Meep, on r²SCAN run on Li3CuZn2Ge2 in P-4m2 finished: WGP ER (λ = 365 nm) = 34.4 dB, optical transmission through the wire-grid polarizer (WGP) at 365 nm = 70 %
r2SCAN run on yttrium antimonide in P-6m2 finished: E_f = -1.14 eV per atom [measured: YSb (Fm-3m): formation enthalpy = -249.3 kJ/mol, or -1.292 eV/atom (powder, high-temperature direct synthesis calorimetry)]
r2SCAN run on K2Na2ScIn3O8 in R-3m finished: bulk modulus B = 104 GPa
r2SCAN run on Ba7Cd2Zn4Hf4O21 in Cmmm finished: volume per atom = 15.0 Å³/atom
r2SCAN run on LaSiAs2P in P2_1, temperature: 300 finished: lattice thermal conductivity κ_L in the c direction at 300 K from the phonon BTE with the r2SCAN functional = 2.75 W m-1 K-1
r²SCAN's bands fitted to HSE06's (with spin-orbit coupling) run on Ag2CdSnTe4 in I-4, temperature: 600, bands: hse06, carriers: electrons, doping: 19 finished: E_g used (HSE06+SOC) = 0.54 eV
r2SCAN run on ScTiNi2 in Fm-3m finished: E_f = -0.36 eV per atom
r²SCAN+rVV10 run on Y5SnS4 in I4/m, (001) slab finished: vacuum work function = 2.93 eV
r2SCAN run on Zr3Al in Pm-3n (remark: the magnetic order is undecided) finished: maximum magnetic moment on an individual atom = 0.06 μB, saturation magnetization = 0.05 T, absolute spin polarisation at the Fermi level = 36 %, lowest energy among non-FM spin configurations, referenced to FM = 2 meV per magnetic atom
r²SCAN+rVV10 run on Li4Ca(O2)3 in P-6c2, (0001) slab finished: VBM depth below vacuum = 3.88 eV
r2SCAN run on hexagonal gadolinia finished: lowest optical phonon frequency at Γ = 104 1/cm
HSE06 run on CsInSi7Te12 in P1 finished: theoretical direct band gap = 2.56 eV, theoretical electronic band gap E_g with SOC included = 2.41 eV, density = 3.20 g/cc, ΔE vs. competing phases = 23 meV atom⁻¹
r2SCAN run on Rh2Sb in Fm-3m, (210) slab finished: E_surf = 1.41 J m-2
the Bethe-Salpeter equation (on r²SCAN's bands, from G0W0's gap) run on Ba3WN4 in I-43m finished: theoretical optical gap (first bright exciton, based on the G₀W₀ band gap) = 2.80 eV
r2SCAN run on half-Heusler HfCoAs finished: net magnetization = 0.00 μB per atom
r2SCAN run on PaBO4 in I4_1/amd, temperature: 300 finished: lattice contribution to the thermal conductivity at 300 K, maximized over direction (Boltzmann equation, r2SCAN functional) = 15.03 W m-1 K-1, isotopically pure average lattice thermal conductivity at 300 K (r2SCAN, BTE) = 12.51 W m-1 K-1, r2SCAN BTE 4ph share of heat-carrying phonon scattering at T = 300 K = 3.8 %, Λ_50 at 300 K (phonon BTE, r2SCAN) = 42.8 nm, κ_ph,a (300 K, r2SCAN BTE) = 11.19 W m-1 K-1, lattice thermal conductivity along the b axis at 300 K (BTE, r2SCAN) = 11.19 W m-1 K-1
a learned potential, on a structure that the potential relaxed and DFT didn't run on B5CN4 in Pmmm finished: MLIP-relaxed volume (no DFT relaxation) = 6.29 Å³/atom, MLFF formation energy E_form of the MLFF-optimised structure without DFT re-optimisation = -0.887 eV per atom, ΔE_MLIP vs. competing phases (MLIP-relaxed, not DFT-relaxed) = 196 meV atom⁻¹
optB86b-vdW run on GaSiTe in R-3m finished: net magnetization = 0.00 μB per atom
r²SCAN+rVV10 run on Cs(OF2)(PF6) in P-1 finished: theoretical energy band gap = 3.82 eV
r²SCAN+rVV10 run on CuBS2 in R3c finished: E_f = -0.33 eV per atom
HSE06 run on PTO in Cmcm finished: theoretical electronic band gap E_g with SOC included = 3.04 eV, density = 8.18 g/cc, ΔE vs. competing phases = 39 meV atom⁻¹ [measured: PbTiO3 (perovskite, P4mm): density = 8.014 g/cm³ (from unit-cell volume)]
r²SCAN+rVV10 with the gap of HSE06, with independent particles run on Sb3AsO6 in Pc finished: film extinction coefficient at 193 nm = 1.23, optical constant n of the film at a wavelength of 193 nm = 2.40
PBEsol run on Hf3O in P-31m finished: volume per atom = 16.8 Å³/atom
r2SCAN run on MgAgP in F-43m, (331) slab finished: E_surf = 0.75 J m-2
HSE06 run on MgZn3O4 in P6_3mc finished: theoretical energy band gap = 3.20 eV [measured: Mg0.25Zn0.75O (alloy, wurtzite, P63mc): band gap = 3.8 eV (film, 300 K, optical absorption)]
r2SCAN run on YZr2Pt2AuSb4 in I-42d finished: E_f = -0.85 eV per atom
r2SCAN run on Na4Ag2O in P4/nmm finished: density = 4.31 g/cc, ΔE vs. competing phases = 114 meV atom⁻¹, E_coh = 2.34 eV per atom, DOS at the Fermi level = 0.17 per eV per atom
r2SCAN run on Mn2CuBi2 in P-6m2 finished: E_f = 0.14 eV per atom
r²SCAN+rVV10 run on CaCdSiS4 in Ama2 finished: ε(0) = 11.5
the Bethe-Salpeter equation (on r²SCAN's bands) run on (NH4)2K10NaZn6RhF28 in P1 finished: BSE-calculated electron–hole binding energy of the lowest-lying spin-singlet exciton = 4.386 eV, ΔE_ST = 584.5 meV, offset above S_1 of the lowest singlet exciton that is not optically dark = 3880 meV
HSE06 run on SrSc2S4 in Pnma finished: net magnetization = 0.00 μB per atom
r2SCAN run on Y7Ac8ScO24 in P-1 finished: net magnetization = 0.00 μB per atom